HfW<sub>2</sub>O<sub>8</sub> (hafnium tungstate) [#164] | PET-OMat-S+D3(BJ) (machine-learned potential) (remark: without LO-TO splitting) | highest zone-center phonon: 1016 cm-1
TiTa<sub>2</sub>Nb<sub>3</sub> [#123], +3% uniaxial deformation along [110], cell otherwise fixed | CHGNet 0.3.0 (machine-learned potential) (remark: without LO-TO splitting) | highest zone-center phonon: 142 cm-1
SrPbCl<sub>4</sub> [#123], with the lattice vectors of BaPbCl<sub>4</sub> | DFT (r2SCAN) (remark: without LO-TO splitting) | highest zone-center phonon: 189 cm-1
AlNbO<sub>4</sub> (aluminium niobate) [#119], (001) in-plane biaxial strain of +1% | DFT (PBEsol) (remark: without LO-TO splitting) | highest zone-center phonon: 672 cm-1
α-V2O5 [Pmmn], +1.5% shear strain between [010] and [100] | DFT (r2SCAN) (remark: without LO-TO splitting) | highest zone-center phonon: 1054 cm-1 [measured: unstrained V2O5 (layered V2O5 (PDF 41-1426), Pmmn): highest zone-centre phonon = 996 cm⁻¹ (powder, operando Raman spectroscopy)]
RaAu2Br6 [Immm], on the lattice of RaAu2Cl6 | DFT (PBEsol) (remark: without LO-TO splitting) | highest zone-center phonon: 283 cm-1
phenacite-type germanium(IV) nitride | DFT (r2SCAN) (remark: without LO-TO splitting) | highest zone-center phonon: 916 cm-1 [measured: Ge3N4 (Fd-3m): highest zone-centre phonon = 854 cm⁻¹ (polycrystal, Raman)]
rock salt zinc(II) oxide [#225], uniaxially strained by +1% along [001] | DFT (r2SCAN) (remark: without LO-TO splitting) | highest zone-center phonon: 253 cm-1 [measured: ZnO (P63mc): highest zone-centre phonon = 552 cm⁻¹ (the silent B1 mode, at 10 K, by inelastic neutron scattering, on a single crystal)]
Sc<sub>2</sub>HgIn [#225] | AM05 (remark: without LO-TO splitting) | highest zone-center phonon: 198 cm-1
Tl<sub>2</sub>PbI<sub>4</sub> [#12] | DFT (r2SCAN) (remark: without LO-TO splitting) | highest zone-center phonon: 98 cm-1
MgTl<sub>2</sub>Se<sub>4</sub> [#111] | PET-OMAD-S (machine-learned potential) (remark: without LO-TO splitting) | highest zone-center phonon: 291 cm-1
CuSc2O [R3m] | DFT (r2SCAN) (remark: without LO-TO splitting) | highest zone-center phonon: 362 cm-1
Lu2PbF2 [R-3m] | r2SCAN+D3(BJ) (remark: without LO-TO splitting) | highest zone-center phonon: 334 cm-1
SrLu<sub>2</sub>S<sub>2</sub>H<sub>4</sub> [#139] | SOGGA (remark: without LO-TO splitting) | highest zone-center phonon: 1084 cm-1
NaO<sub>2</sub>F<sub>2</sub> [#12] | DFT (PBEsol) (remark: without LO-TO splitting) | highest zone-center phonon: 1629 cm-1
La3Y3Zn3AlSn2 [Imm2], on the lattice of La3Y3Zn3AlGa2 | MACE-MPA-0 (machine-learned potential) (remark: without LO-TO splitting) | highest zone-center phonon: 221 cm-1
ZrGe [Cmcm], on the lattice of ZrSi | DFT (PBEsol) (remark: without LO-TO splitting) | highest zone-center phonon: 284 cm-1
rhombohedral graphite (carbon) [#166], at 3 GPa | GFN1-xTB (tight binding) (remark: doubtful: the k-mesh, or the interpolation on it, may be too coarse; without LO-TO splitting) | highest zone-center phonon: 1506 cm-1 [measured: C (diamond, Fd-3m) at ambient pressure: highest zone-centre phonon = 1332 cm⁻¹ (single crystal, T2g, Raman)]
YRuIr [Imma], +3% biaxial strain in the (001) plane, other dimensions held | DFT (r2SCAN) (remark: without LO-TO splitting) | highest zone-center phonon: 195 cm-1
GaAlTe<sub>3</sub> [#155] | DFT (r2SCAN) (remark: without LO-TO splitting) | highest zone-center phonon: 258 cm-1
CrB [Cmcm] | CHGNet 0.3.0 (machine-learned potential) (remark: without LO-TO splitting) | highest zone-center phonon: 535 cm-1
NiAs-type titanium(II) selenide, (11-20) in-plane biaxial strain of +1% | hybrid DFT (HSE06) (remark: without LO-TO splitting) | highest zone-center phonon: 273 cm-1
Ta<sub>2</sub>NbV<sub>3</sub>Mn<sub>6</sub> [#65], (010) plane strained biaxially by +3%, remaining dimensions unchanged | DFT (r2SCAN) (remark: without LO-TO splitting) | highest zone-center phonon: 319 cm-1
CdPb<sub>2</sub>S<sub>3</sub> [#71], (001) in-plane biaxial strain of -1.6% | DFT (r2SCAN) (remark: without LO-TO splitting) | highest zone-center phonon: 237 cm-1